Calculated properties

hexagonal lanthanum sesquioxide was studied in PBE, where its E_form equals -3.39 eV atom⁻¹. When La2O3 (P-3m1) is measured, the formation enthalpy is -1793 kJ/mol (A-type (hexagonal), 298.15 K, combustion calorimetry). BaHgS2 (#26) was studied in r2SCAN+rVV10, where its E_form equals -1.40 eV atom⁻¹. Within optB86b-vdW, ottemannite ditin trisulfide (#62) is found to have an E_form of -0.49 eV atom⁻¹. Experimentally, Sn2S3 (Pnma) has a formation enthalpy of -263.6 kJ/mol (orthorhombic, 298 K). Within PBEsol, ClO8Pb2Se2V (#4) is found to have an E_form of -1.39 eV atom⁻¹. Within vdW-DF3-opt2, tetradymite-type Sb2Te2Se (R-3m) is found to have an E_form of -0.18 eV atom⁻¹. Within HSEsol, Na3AlF6 (P21/c) is found to have an E_form of -3.29 eV atom⁻¹. In experiments on it, the formation enthalpy is -3283 kJ/mol (cryolite, 298.15 K). Within PBE0, BaGd2O5Zn (#62) is found to have an E_form of -2.92 eV atom⁻¹. As2LiSn2 (#166) was studied in r2SCAN, where its E_form equals -0.29 eV atom⁻¹. Within revPBE, LaNi (#63) is found to have an E_form of -0.33 eV atom⁻¹. In experiments on it, the formation enthalpy is -49.6 kJ/mol (298 K, high temperature calorimetry). Cs2TeI6 (Fm-3m) was studied in r2SCAN+rVV10, where its E_form equals -0.95 eV atom⁻¹. Within rVV10, InPd2Zr (#225) is found to have an E_form of -0.66 eV atom⁻¹. Within r2SCAN+rVV10, NbAu2 (P6/mmm) is found to have an E_form of -0.18 eV atom⁻¹. Within r2SCAN+D3, Co3O4 (Fd-3m) (remark: D3 may have made this false) is found to have an E_form of -1.38 eV atom⁻¹. As measured, Co3O4 (Fd-3m) has a formation enthalpy of -892 kJ/mol (cubic). ErAu2 (I4/mmm) was studied in PBE, where its E_form equals -0.89 eV atom⁻¹. Within PBE+D3, zircon-type lutetium(III) phosphate (#141) is found to have an E_form of -3.04 eV atom⁻¹. Experimentally, it has a formation enthalpy of -1956 kJ/mol (powder, 298.15 K, oxide-melt solution calorimetry). Ba2In2Se5 (#61) was studied in BLYP, where its E_form equals -1.32 eV atom⁻¹. Within MS2, brownmillerite Co2O5Sr2 (#46) is found to have an E_form of -1.94 eV atom⁻¹. delta-Y2S3 (P21/m) was studied in r2SCAN, where its E_form equals -2.41 eV atom⁻¹. In the lab, it shows a formation enthalpy of -1180 kJ/mol (298 K). Within vdW-DF2, Pd2ZrSn (Fm-3m) is found to have an E_form of -0.57 eV atom⁻¹. alpha-anhydrous sodium tetraborate was studied in PET-OMATPES (a learned potential that was trained on r2SCAN), at its own relaxed structure and not DFT's, where its E_form equals -2.52 eV atom⁻¹. As measured, it has a formation enthalpy of -3291 kJ/mol (triclinic, 298 K). Within revPBE+D3, pyrite-type manganese diselenide (remark: D3 may have made this false) is found to have an E_form of -0.55 eV atom⁻¹. In experiments on it, the formation enthalpy is -40 kcal/mol. γ-copper monoiodide (#216) was studied in BEEF-vdW, where its E_form equals -0.16 eV atom⁻¹. Measurements on it find a formation enthalpy of -67.8 kJ/mol (marshite, 298 K). Within rVV10, CeRu4Sb12 (#204) is found to have an E_form of -0.24 eV atom⁻¹. Within r2SCAN, corrected for spin-orbit coupling, YbVO4 (I41/amd) is found to have an E_form of -3.10 eV atom⁻¹. Within PBE0, AsCeRh (#62) is found to have an E_form of -1.36 eV atom⁻¹. indium tribromide (#12) was studied in PET-MAD (a learned potential that was trained on r2SCAN), at its own relaxed structure and not DFT's, where its E_form equals -1.02 eV atom⁻¹. In experiments on it, the formation enthalpy is -97.2 kcal/mol (298 K). Tl2CeP2S7 (P21/c) was studied in rev-vdW-DF2, where its E_form equals -0.77 eV atom⁻¹. CsOs2O6 (Fd-3m) was studied in PBEsol, where its E_form equals -1.31 eV atom⁻¹. Within BLYP, hexagonal dipalladium silicide is found to have an E_form of -0.50 eV atom⁻¹. Experimentally, it has a formation enthalpy of -240 kJ/mol (298 K). O11Pr2Te4 (#15) was studied in BLYP, where its E_form equals -1.80 eV atom⁻¹. Within HSE06, titanium trisulphide (#11) is found to have an E_form of -1.09 eV atom⁻¹. Ni3TeO6 (R3) was studied in HSE06, where its E_form equals -1.32 eV atom⁻¹. Experiment gives Ni3TeO6 (R3) a formation enthalpy of -1265 kJ/mol (powder, 298 K, transpiration vapour pressure).